First-principles data

formula, space group, case, theory, remark, result, experimental value
monoclinic SnH₅C₂PO₃, Cc, -, r²SCAN and r²SCAN+rVV10, -, highest polar LO phonon frequency 3101 cm^-1, -
tetragonal HoBi₂O₄I, P4/mmm, -, DFT-r2SCAN, -, mean phonon frequency ⟨ω⟩ for Ho atoms 123 cm^-1; mean phonon frequency ⟨ω⟩ for Bi atoms 113 cm^-1; mean phonon frequency ⟨ω⟩ for O atoms 385 cm^-1; mean phonon frequency ⟨ω⟩ for I atoms 73 cm^-1, -
sillenite Bi₁₂TiO₂₀, -, conduction-band electrons, HSE06 + spin-orbit coupling, -, Seebeck coefficient at 900 K and a carrier concentration of 1e+18 cm⁻³ -678 μV/K; Seebeck coefficient at 900 K and a carrier concentration of 1e+19 cm⁻³ -480 μV/K; Seebeck coefficient at 900 K and a carrier concentration of 1e+20 cm⁻³ -284 μV/K; Seebeck coefficient at 900 K and a carrier concentration of 1e+21 cm⁻³ -102 μV/K, -
wurtzite aluminum antimonide, -, -, r²SCAN+rVV10 and r²SCAN, -, C11 104 GPa; C12 39.1 GPa; C13 27.3 GPa; C33 122 GPa; C44 25.2 GPa, -
cubic Cu₇Ge, Fm-3m, -, DFT-r2SCAN, -, Raman efficiency (strongest line) 0 ×10⁻⁹ per cm per sr; total Raman scattering efficiency S 0 ×10⁻⁹ per cm per sr, -
rhombohedral SrNi₃(CO₃)₄, R32, -, r²SCAN+U, -, phonon free energy F_ph(50 K) 104 meV/atom; phonon free energy F_ph(100 K) 103 meV/atom; phonon free energy F_ph(200 K) 95 meV/atom; phonon free energy F_ph(298 K) 81 meV/atom; phonon free energy F_ph(600 K) 9 meV/atom; phonon free energy F_ph(1000 K) -136 meV/atom, -
rhombohedral Ba₇In(BO₃)₆, R-3, -, DFT-r2SCAN, -, "root mean square atomic displacement (Ba, ∥ c, 298 K) 0.096 Å; root-mean-square displacement of barium perpendicular to the c axis at 298 K 0.106 Å; root mean square atomic displacement (In, ∥ c, 298 K) 0.079 Å; root-mean-square displacement of indium perpendicular to the c axis at 298 K 0.082 Å; root mean square atomic displacement (B, ∥ c, 298 K) 0.088 Å; root-mean-square displacement of boron perpendicular to the c axis at 298 K 0.094 Å", -
trigonal MgCdTe₂, P3m1, -, r²SCAN + spin-orbit coupling, "The undoped crystal's own electrons and holes change the coefficient by 10 μV/K or more up to 10¹⁸ per cm³ at 900 K, and the second set's often at heavier doping and lower temperature too. Those values hang on the gap, and on giving electrons and holes the same relaxation time. r2SCAN usually makes a gap too narrow. HSE06 gives these bands a gap of 1.52 eV", σ/τ at zero doping and T = 600 K 4e-05 ×10¹⁸ per Ω m s; σ/τ at zero doping and T = 900 K 0.0048 ×10¹⁸ per Ω m s, -
trigonal KNaThF₆, P-3, -, DFT-r2SCAN, -, volume 15.0 Å^3/atom, volume = 15.10 Å³/atom (diffraction)
SiO2, I-42d, Si 2p3/2 core level, DFT-HSE06, -, core-level-to-VBM binding energy difference 98.87 eV, -
C12H10MnN2O6, C2/c, -, r²SCAN+rVV10 and HSE06, -, frequency of the strongest IR mode 3453 cm^-1; absolute infrared intensity of the most intense band 2877 km/mol; total intensity of the IR-active modes 13866 km/mol; highest polar LO phonon frequency 3479 cm^-1, -
tetragonal CuGaGeTe₄, I-4, -, DFT-r2SCAN, -, Kurtz–Perry effective second-harmonic generation coefficient d_KP 280 pm/V; maximum second-order NLO coefficient d for co-polarized fundamental and SH waves 383 pm/V; Miller's delta 0.163 pm/V, -
cristobalite-type boron arsenate, -, -, DFT-r2SCAN, -, highest polar LO phonon frequency 1112 cm^-1, -
D0a TaNi₃, -, T = 600 K, DFT-r2SCAN, -, frequency below which phonons contribute 50% of κ_L 85 cm^-1; frequency below which phonons contribute 90% of κ_L 200 cm^-1, -
monoclinic Cd₂Zn₂TeSe₃, C2, T = 300 K, r²SCAN+rVV10, -, frequency below which phonons contribute 50% of κ_L 28 cm^-1; frequency below which phonons contribute 90% of κ_L 79 cm^-1, -
hexagonal PrCo(CN)₆, P6₃/mmc, -, DFT-r2SCAN, -, high-frequency edge of the phonon DOS 2257 cm^-1; phonon band centre 580 cm^-1; θ_D (from mean phonon frequency) 1113 K; widest gap in the phonon density of states 1599 cm^-1; zero-point vibrational energy (ZPVE) 107.9 meV/atom; specific heat capacity at constant volume c_V (T = 298 K) 0.677 J/g·K, -